DFT results

compound & symmetry & system & method & remark & result & measured \\
\hline
Hf3SnO8 & P-43m & - & HSE06@PBE & - & computed minimum direct energy gap 5.929 eV & - \\
SnSi4C3Ge2 & P3m1 & - & MACE-MPA-0 (machine-learned potential) & - & C44 1.01 GPa; Poisson's ratio from the Hill-averaged bulk and shear moduli 0.402 & - \\
ZrSrO3 & Pm-3m, No. 221 & on the lattice of SrRuO3 & PBE & - & ⟨dNN⟩ 2.148 angstrom; average distance from the Zr site to its 6 nearest neighbors 1.983 angstrom & - \\
CdPbS2 & P-6m2, No. 187 & on the lattice of PbZnS2 & rVV10 & - & ⟨dNN⟩ 2.579 angstrom; average distance from the Cd site to its 3 nearest neighbors 2.448 angstrom & - \\
ordered Ge0.1Si0.9 & Cm, No. 8 & -1% uniaxial strain along [010] & PBEsol & - & lattice parameter along the a axis 12.80 angstrom; b lattice parameter 3.825 angstrom; lattice parameter c 9.460 angstrom; crystal density 2.677 g/cm3; ⟨dNN⟩ 2.352 angstrom; minimum first-shell distance around Ge 2.379 angstrom & - \\
cubic TaC & - & - & SevenNet-0 (machine-learned potential) & - & ΔEf -0.64 eV atom⁻¹ & formation enthalpy -35 kcal/mol (298 K) \\
YP & P63/mmc & - & PET-MAD-S 1.6 (machine-learned potential) & - & bulk modulus K 66 GPa & - \\
Na2O & P63/mmc, No. 194 & - & revPBE+D3 & doubtful: it relaxed to a cell whose proportions differ from the given one's by over 8% & atomic volume 13.1 Å³/atom & Na2O (Fm-3m): volume 14.25 Å³/atom (diffraction) \\
Ga4TeSe2S & - & two-dimensional (2D) nanosheet & r2SCAN & doubtful & ionization potential 5.56 eV & - \\
TiZrPbSrO6 & P4mm, No. 99 & - & GW (G0W0 from PBE) & - & computed minimum direct energy gap 4.051 eV & - \\
BaSc2TiO6 & Imm2 & - & HSE06 & - & computed energy gap 4.43 eV & - \\
ordered Ge0.5Si0.5O2 & I-4, No. 82 & +0.75% biaxial strain in the (110) plane & HSE06@PBE & - & computed energy gap 6.32 eV & - \\
ordered Hf0.75Ti0.25O2 & P-4m2, No. 115 & - & LDA & - & average electron effective mass 1.20 mₑ & - \\
TaNbP2 & Imm2 & +1.2% biaxial strain in the (010) plane & SevenNet-0 (machine-learned potential) & - & frequency of the lowest Γ-point optical mode (negative values denote imaginary frequencies) 108.4 1/cm & - \\
Cd3SSe2 & Cm, No. 8 & -1.5% uniaxial strain along [001] & Stillinger-Weber (force field) & - & atomic volume 26.5 Å³/atom & - \\
Al2ZnO4 spinel & Fd-3m, No. 227 & -2.4% biaxial strain in the (001) plane & LDA & - & average electron effective mass 0.37 mₑ & - \\